Pt5Au4 (space group I4/mmm) / r²SCAN / volume 16 Å³/atom
Sn3In8Zn4MoP16 (space group P-4m2), (111) surface / r²SCAN (remark: perhaps lowered by a distortion) / surface energy 0.9 J/m2
double perovskite MoCoBa2O6 / r2SCAN+U / volume 13 Å³/atom [experiment: volume 13.22 Å³/atom (diffraction)]
ThAl8CdCu6O24 (space group Pm-3), neutral missing O atom / r²SCAN / change of the net moment by a vacancy 2 μB